[PET-OMAD-S+D3(BJ) (machine-learned potential)] Zn6TeS4Se [Cm] (remark: without LO-TO splitting): ω_max(Γ) = 344 cm^-1
[MACE-MPA-0 (machine-learned potential)] CrB-type NiB, -1.5% uniaxial strain along [010] (remark: without LO-TO splitting): ω_max(Γ) = 706 cm^-1
[PET-OMAD-S (machine-learned potential)] CdGePAs [I212121] (remark: without LO-TO splitting): ω_max(Γ) = 350 cm^-1
[r²SCAN] ordered GaSbTe0.5S1.5Se [P1], on the lattice of Ga2Al2TeS3Se2 (remark: without LO-TO splitting): ω_max(Γ) = 366 cm^-1
[r²SCAN] alpha-Ga2O3 [R-3c] (remark: without LO-TO splitting): ω_max(Γ) = 700 cm^-1 [lab value: Ga2O3 (corundum, R-3c): highest zone-centre phonon 686.7 cm⁻¹ (film, Raman scattering)]
[MACE-MPA-0 (machine-learned potential)] YVOSe2 [C2/m], at 5 GPa (remark: without LO-TO splitting): ω_max(Γ) = 435 cm^-1
[PET-MAD-S 1.6 (machine-learned potential)] Fr4CuBr3 [Cmmm] (remark: without LO-TO splitting): ω_max(Γ) = 82 cm^-1
[GGA-PBEsol] AlS [Pnnm] (remark: without LO-TO splitting): ω_max(Γ) = 494 cm^-1
[r²SCAN] ramsdellite-type TiO2, +2.4% biaxial strain in the (100) plane (remark: without LO-TO splitting): ω_max(Γ) = 842 cm^-1 [lab value: unstrained TiO2 (rutile, P42/mnm): highest zone-centre phonon 826 cm⁻¹ (Raman-active B2g mode)]
[r²SCAN] Cd2SnPbGe2P2As2 [P1], -0.8% biaxial strain in the (100) plane (remark: without LO-TO splitting): ω_max(Γ) = 320 cm^-1
[GGA-PBEsol] RaMgPH [P3m1], +1% biaxial strain in the (0001) plane (remark: without LO-TO splitting): ω_max(Γ) = 917 cm^-1
[HSE03] B2 CoAl, +1% biaxial strain in the (111) plane (remark: without LO-TO splitting): ω_max(Γ) = 344 cm^-1